SevenNet-l3i5+D3(BJ) (machine-learned potential) run on Mg2SeI2 in P-3m1, trigonal finished: K_0 = 21 GPa
PBEsol run on TiAg5 in P4/mmm, tetragonal finished: K_0 = 123 GPa
PBEsol run on Fe2CoPt in I-4m2, tetragonal finished: K_0 = 214 GPa
PBEsol run on YScC3N6 in Cm finished: K_0 = 115 GPa
PBEsol run on HfTiN in C2/m, monoclinic finished: K_0 = 184 GPa
PET-MAD-S 1.6 (machine-learned potential) run on Cd3Zn2SeTe4 in Imm2 finished: K_0 = 43 GPa
PBEsol run on RbKCaH4 in I4mm, tetragonal finished: K_0 = 20 GPa
rVV10 run on NbS2 in Cm finished: K_0 = 52 GPa; vs expt.: NbS2 (3-layer polytype, R3m): bulk modulus 57 GPa (powder X-ray diffraction in a diamond anvil cell to 14 GPa)
HISS run on Hf2PdNiSi2 in R3m, rhombohedral finished: K_0 = 167 GPa
PBEsol run on V8CrW3 in C2/m, monoclinic finished: K_0 = 233 GPa
MACE-MPA-0 (machine-learned potential) run on MnFeCo4Pd2Ni8 in Fmmm, orthorhombic finished: K_0 = 187 GPa
PET-OMAD-S (machine-learned potential) run on La4PdPSe2 in P2/m, monoclinic finished: K_0 = 67 GPa
PET-MAD-S 1.6 (machine-learned potential) run on In4Ga2PAs5 in Pm finished: K_0 = 59 GPa
PET-OMat-S (machine-learned potential) run on ZrRhPdAl in I-4m2, tetragonal finished: K_0 = 158 GPa
MACE-MPA-0 (machine-learned potential) run on WCoPt2 in I4/mmm, tetragonal finished: K_0 = 287 GPa
PET-OMat-S (machine-learned potential) run on Sc8Ag4ZnCd3 in Fmm2, orthorhombic finished: K_0 = 72 GPa
PBEsol run on La4Co2PdAuC2 in I4/mmm, tetragonal finished: K_0 = 104 GPa
PET-OMat-S (machine-learned potential) run on CoAl3 in P42/mnm finished: K_0 = 108 GPa
PBEsol run on CdHgSeTe in Cm, monoclinic finished: K_0 = 46 GPa
PBEsol run on Zr6RuIn in R-3, rhombohedral finished: K_0 = 106 GPa
SevenNet-l3i5 (machine-learned potential) run on gallium niobate in Pnc2, orthorhombic finished: K_0 = 170 GPa
LDA run on KNaH2 in P4/mmm, tetragonal finished: K_0 = 21 GPa
r2SCAN run on Ag4Hg2SeSI4 in Cm, monoclinic finished: K_0 = 25 GPa
r2SCAN run on ScCoH3 in Cmcm, orthorhombic finished: K_0 = 126 GPa
SevenNet-l3i5 (machine-learned potential) run on CaZnAl in Imm2, orthorhombic finished: K_0 = 43 GPa
PET-OMAD-S (machine-learned potential) run on Mg4Rh5Ge in P4/mmm finished: K_0 = 133 GPa
PBEsol run on In3GaSe4 in Pm-3m, cubic finished: K_0 = 62 GPa
r2SCAN run on Fe7InCN in F-43m finished: K_0 = 183 GPa
HSEsol run on Zr3Nb2MoN6 in P-6m2, hexagonal finished: K_0 = 322 GPa
PET-OMAD-S (machine-learned potential) run on CsPbI2Br in Cmc21, orthorhombic finished: K_0 = 14 GPa
PET-MAD-S 1.6 (machine-learned potential) run on InGa5Sb3Bi3 in Pmm2, orthorhombic finished: K_0 = 43 GPa
r2SCAN run on Cs3Ag3P2 in R-3m, rhombohedral finished: K_0 = 23 GPa